{"compound": "KSrSc6Au8Ge8", "space_group": "P3m1", "method": "r²SCAN", "shear modulus [GPa]": 37, "Young's modulus [GPa]": 96}
{"compound": "Cs4Ni2Te5S", "space_group": "#1", "method": "evGW0", "calculated band gap [eV]": 1.38}
{"compound": "Ga4Se3S", "space_group": "#156", "method": "HSE06", "calculated band gap [eV]": 2.37}
{"compound": "wolframite InTaO4", "space_group": "P2/c", "method": "r²SCAN", "volume [Å³/atom]": 12.1, "experiment": "volume = 11.98 Å³/atom (diffraction)"}
{"compound": "Na2SeS4", "space_group": "#15", "method": "HSE06+D3", "volume [Å³/atom]": 21.6}
{"compound": "ZnSiN2", "space_group": "#156", "method": "a calculation of effective masses (r2SCAN on HSE06's structure, without spin-orbit coupling)", "holes' distance to the next band at their edge [eV]": 0.29}
{"compound": "ScW3B4", "space_group": "#38", "method": "PBEsol", "density [g/cm³]": 12.60, "energy above competing phases [meV/atom]": 65, "states at Fermi level [per eV per atom]": 0.31}
{"compound": "CoGa5O9", "space_group": "C2/m", "method": "r²SCAN", "formation energy [eV/atom]": -1.94}
{"compound": "corundum-type V2O3", "method": "HSE06", "calculated least direct gap [eV]": 1.76, "experiment": "V2O3 (monoclinic, antiferromagnetic insulator, C2/c): band gap = 0.75 eV (single crystal, optical conductivity)"}
{"compound": "Co2FeAl", "space_group": "P4/mmm", "system": "(110) surface", "method": "RPBE", "adsorption energy of H by RPBE [eV]": -0.52, "adsorption energy of N by RPBE [eV]": -0.45, "adsorption energy of H less that of N by RPBE [eV]": -0.07}
{"compound": "YBi3O6", "space_group": "#42", "method": "r²SCAN", "magnetic moment [μB/atom]": 0.00}
{"compound": "RbLiO", "space_group": "#142", "method": "HSE06", "calculated band gap [eV]": 3.73}
{"compound": "MgZrCo4", "space_group": "#216", "method": "r²SCAN", "volume [Å³/atom]": 13.5}
{"compound": "Ba3GeO", "space_group": "#63", "method": "PBEsol", "shear modulus [GPa]": 17, "Young's modulus [GPa]": 43}
{"compound": "Ca4Ru6O19", "space_group": "I23", "system": "(110) surface", "method": "r²SCAN", "surface energy [J/m2]": 1.11}
{"compound": "Ti2ZnSb3", "space_group": "#115", "method": "r²SCAN", "remark": "the magnetic order is undecided", "largest atomic moment [μB]": 0.31, "magnetisation [T]": 0.00, "size of the spin polarisation at Fermi level [%]": 0.00, "lead of parallel spins over the best other order [meV per magnetic atom]": -2.7}
{"compound": "InGeAsO6", "space_group": "#149", "method": "G₀W₀@r2SCAN", "calculated band gap by G0W0 [eV]": 4.57}
{"compound": "Na3MoO5", "space_group": "#129", "method": "r2SCAN+U", "volume [Å³/atom]": 15.2}
{"compound": "RbScTeSe", "space_group": "#160", "system": "(10-14)-oriented surface", "method": "r2SCAN+rVV10", "surface energy [J/m2]": 0.36}
{"compound": "InPa3O8", "space_group": "R-3m", "method": "HSE06", "calculated band gap [eV]": 1.38}
{"compound": "Y8WMo7O24", "space_group": "#1", "system": "neutral Mo vacancy defect", "method": "r2SCAN+U", "change of the net moment by a vacancy [μB]": 0.00}
{"compound": "Sr3Cd2As2Se2", "space_group": "#166", "method": "r2SCAN+rVV10", "formation energy [eV/atom]": -1.50}
{"compound": "Hg4CdTe5", "space_group": "#156", "method": "HSE06", "calculated least direct gap [eV]": 0.18, "experiment": "Hg4CdTe5 (alloy, F-43m): band gap = 0.15 eV (295 K, standard empirical value)"}
{"compound": "NiHfTi12O28", "space_group": "#12", "system": "(110)-oriented surface, on: anion", "method": "r2SCAN+U", "adsorption energy of H on an anion [eV]": -2.44}
{"compound": "Mg2ZnBeTe4", "space_group": "#7", "system": "carriers: holes", "method": "HSE06 with spin-orbit coupling where it matters, averaged at 300 K, over all directions", "mean hole mass in HSE06 [mₑ]": 0.70}
{"compound": "Ca3MgTe4", "space_group": "#139", "method": "r²SCAN", "shear modulus [GPa]": 27, "Young's modulus [GPa]": 67}
{"compound": "La2Ru3Ge3", "space_group": "#129", "method": "r²SCAN", "density [g/cm³]": 8.27, "cohesive energy [eV/atom]": 5.54, "states at Fermi level [per eV per atom]": 0.48}
{"compound": "LaYCdSe4", "space_group": "#74", "method": "r2SCAN+rVV10", "magnetic moment [μB/atom]": 0.00}
{"compound": "KBaZrTaO6", "space_group": "P4/nmm", "method": "r²SCAN", "magnetic moment [μB/atom]": 0.00}
{"compound": "Cs5Ge3", "space_group": "#5", "method": "r²SCAN", "volume [Å³/atom]": 60.2}
{"compound": "Sr7Sn23Sb2O32", "space_group": "P1", "method": "HSE06", "calculated band gap with spin-orbit coupling [eV]": 0.65, "density [g/cm³]": 5.61, "energy above competing phases [meV/atom]": 118}
{"compound": "Nb3Cu2Ag2", "space_group": "#69", "method": "r²SCAN", "volume [Å³/atom]": 16.1}